{"compound": "BaAgAu2Zn", "space_group": "I-4m2", "method": "r2SCAN meta-GGA", "real relative permittivity (n² − k²) at 633 nm": -10, "imaginary part of the dielectric function at 633 nm": 13}
{"compound": "Cu6NiPd3", "space_group": "#11", "method": "r2SCAN meta-GGA", "minimum nickel–copper bond distance d_min [angstrom]": 2.41, "nearest-neighbour Cu–Cu distance [angstrom]": 2.46, "minimum palladium–copper bond distance d_min [angstrom]": 2.53}
{"compound": "In3Sc2Zn3", "space_group": "#6", "method": "r2SCAN meta-GGA", "reflectance (λ = 450 nm) [%]": 54, "reflectance (λ = 550 nm) [%]": 61, "reflectance (λ = 633 nm) [%]": 60, "reflectance (λ = 650 nm) [%]": 60}
{"compound": "Sc2Ni5As3", "space_group": "Cmc21", "method": "r2SCAN meta-GGA", "number of 4p electrons per arsenic atom in filled states": 3.9, "As 4p-band center vs. EF (occupied states) [eV]": -4.78}
{"compound": "O12Pd3Rh4Sr", "space_group": "#204", "method": "r2SCAN meta-GGA", "O NQR frequency ν_NQR (highest line) [MHz]": 1.80}
{"compound": "O2V", "space_group": "#15", "method": "r²SCAN+U", "modulus of rigidity (G) [GPa]": 69.1, "E [GPa]": 175, "Poisson ratio": 0.27, "mass per unit volume [g cm⁻³]": 4.06, "modulus of hydrostatic compression [GPa]": 118, "A^U": 0.55, "measured": "O2V (monoclinic M1, P21/c): bulk modulus 194 GPa (single crystal, 300 K, single-crystal XRD equation of state); O2V (monoclinic, P21/c): density 4.65 g/cm³ (X-ray density)"}
{"compound": "EuPd2Al3", "space_group": "P6/mmm", "method": "r2SCAN meta-GGA", "bare intraband plasma frequency ħω_p [eV]": 3.94, "minimum principal-axis bare plasma energy ħω_p,min [eV]": 3.57, "lowest plasmon excitation energy [eV]": 14.08, "localised surface plasmon Q factor (−ε1/ε2) for 633 nm light": 0.71, "solar-weighted absorptance of an optically thick sample [%]": 34, "T_lum (film thickness 10 nm) [%]": 36}
{"compound": "Cu3GaZr", "space_group": "#11", "method": "r2SCAN meta-GGA", "bare intraband plasma frequency ħω_p [eV]": 3.95, "minimum principal-axis bare plasma energy ħω_p,min [eV]": 2.91, "lowest plasmon excitation energy [eV]": 14.57, "localised surface plasmon Q factor (−ε1/ε2) for 633 nm light": 0.21, "solar-weighted absorptance of an optically thick sample [%]": 40, "T_lum (film thickness 10 nm) [%]": 28}